Computed values

Cs2Cu2Si8O19 (P2_1/m, No. 11) was studied in hybrid DFT (HSE06), where its theoretical least direct gap equals 4.70 eV.
Within DFT (r2SCAN), the yttrium niobium boride YNbB3 (P2_1/m, No. 11) is found to have a mean Bader charge (Y) of 1.50 e, a mean Bader charge (Nb) of 1.14 e and a mean Bader charge (B) of -0.88 e.
Within DFT (r2SCAN), the La-Ir-Ga compound La3Ir3Ga8 (Immm, No. 71) is found to have a plasma frequency of 2.85 eV, a rms Fermi velocity of 3.28 ×10⁵ m/s, a resistivity times mean free path of 22.3 ×10⁻¹⁶ Ω m², a lowest plasma frequency of 1.99 eV, a highest plasma frequency of 3.38 eV and a resistivity times mean free path along best axis of 17.6 ×10⁻¹⁶ Ω m².
Within hybrid DFT (HSE06), Ca3SnSi2O9 (P2_1/c, No. 14) is found to have a theoretical band gap of 5.48 eV.
CaPt2Ge2 (C2/m) was studied in DFT (r2SCAN), where its field gradient Vzz (Ca) equals -3.00 ×10²¹ V/m², its field gradient's asymmetry (Ca) equals 0.52, its quadrupole coupling size (Ca) equals 2.96 MHz, its highest NQR line (Ca) equals 0.616 MHz, its field gradient Vzz (Ge) equals 9.01 ×10²¹ V/m² and its field gradient's asymmetry (Ge) equals 0.15.
Within hybrid DFT (HSE06), VPO4·H2O (C2/c, No. 15) is found to have a sizes of the largest moments within atomic spheres (V) of 1.53 μB.
Within DFT (r2SCAN), Mg5Ga4Bi (P4/mmm) is found to have a states at the Fermi level per eV per atom of its element (Ga 4s) of 0.11, a states at the Fermi level per eV per atom of its element (Ga 4p) of 0.45, a states at the Fermi level per eV per atom of its element (Bi 6s) of 0.033 and a states at the Fermi level per eV per atom of its element (Bi 6p) of 0.50.
the hafnium cobalt phosphide Hf3Co4P4 (Immm, No. 71) was studied in DFT (r2SCAN), where its sizes of spin moments (with spin-orbit coupling, Co) equals 0.42 μB.
TlYSeS (P-6m2, No. 187) was studied in r2SCAN+rVV10 shifted to the HSE06 gap, where its refractive index at 589 nm (across c) equals 2.81 and its refractive index at 589 nm (along c) equals 2.93.
V2MnCo (P4/mmm) was studied in DFT (r2SCAN), where its magnetic moment equals 0.48 μB/atom.
Within GW (G0W0 from r2SCAN), the rubidium palladium hydride Rb2PdH4 (P4_2/mnm, No. 136) is found to have a theoretical least direct gap of 5.50 eV, a quasiparticle weight at valence top of 0.77, a quasiparticle weight at conduction bottom of 0.83, a theoretical band gap with spin-orbit coupling of 5.46 eV and a theoretical least direct gap with spin-orbit coupling of 5.46 eV.
the strontium aluminum nitride Sr3AlN3 (P6_3/m, No. 176) was studied in DFT (r2SCAN), where its hole mass (in the ab plane) equals 5.3 m_e and its hole mass (along c) equals 1.2 m_e.
Within DFT (r2SCAN), Sc5RuCu4 (P4/mmm) is found to have a unscreened plasma energy of free electrons of 5.00 eV, a lowest plasmon of 12.84 eV, a plasmonic quality −ε1/ε2 at 633 nm of 0.10, a sunlight absorbed by an opaque piece of 42 %, a daylight through a 10 nm film of 40 % and a width of hyperbolic range of 0.00 eV.
the Y-Pd-Zn-Al compound Y2Pd4ZnAl3 (P-4m2, No. 115) was studied in DFT (r2SCAN), where its electrons per atom (filled shells, Al 3p) equals 2.3 and its band centre from the Fermi level (filled shells, Al 3p) equals -2.87 eV.
Sr3As2O (Pbam) was studied in r2SCAN+rVV10, where its elastic constant (C44) equals 38.7 GPa, its elastic constant (C55) equals 38.3 GPa and its elastic constant (C66) equals 27.7 GPa.
C14H26N2O10 (P1, No. 1) was studied in r2SCAN+rVV10, where its elastic constant (C45) equals -2.3 GPa, its elastic constant (C46) equals 2.4 GPa and its elastic constant (C56) equals 1.9 GPa.
Within DFT (r2SCAN), the Fe-Co compound FeCo2 (P-3m1, No. 164) is found to have a site moments (Fe) of 3.00 μB.
Rb3(CO3)F (R-3c, No. 167) was studied in DFT (r2SCAN), where its volume equals 18.7 Å³/atom. As measured, Rb3(CO3)F (R-3c) has a volume of 18.92 Å³/atom (diffraction).
Within r2SCAN+rVV10 shifted to the HSE06 gap, K3RhCl6 (P21/c) is found to have a refractive index at long wavelengths of 1.80, an electronic permittivity of 3.24, a refractive index at 589 nm of 1.85, a birefringence at long wavelengths of 0.013, a birefringence at 589 nm of 0.016 and a Abbe number of 22.
Hf2V3Ga4 (P21/c) was studied in DFT (r2SCAN), where its mean Bader charge (Hf) equals 1.38 e, its mean Bader charge (V) equals 0.74 e and its mean Bader charge (Ga) equals -1.24 e.
the barium gadolinium zirconium oxide Ba2GdZrO6 (C2/m, No. 12) was studied in DFT (r2SCAN), where its nearest neighbours (Zr–O) equals 2.10 Å, its nearest neighbours (Gd–O) equals 2.25 Å and its nearest neighbours (Ba–O) equals 2.71 Å.
Within r2SCAN+rVV10, C24H38Br2NiO2P2 (P-1, No. 2) is found to have an elastic constant (C24) of -0.7 GPa, an elastic constant (C25) of 0.1 GPa, an elastic constant (C26) of -0.7 GPa, an elastic constant (C34) of -1.2 GPa, an elastic constant (C35) of -4.2 GPa and an elastic constant (C36) of -0.3 GPa.
Within DFT (r2SCAN), the Y-Rh-In-Al compound Y2Rh5InAl2 (P4/mbm, No. 127) is found to have a resistivity times mean free path along worst axis of 32.9 ×10⁻¹⁶ Ω m².
Within DFT (r2SCAN), the Y-Sc-Zn compound YScZn (Pnma, No. 62) is found to have a mean Bader charge (Y) of 1.32 e, a mean Bader charge (Sc) of 1.10 e and a mean Bader charge (Zn) of -2.42 e.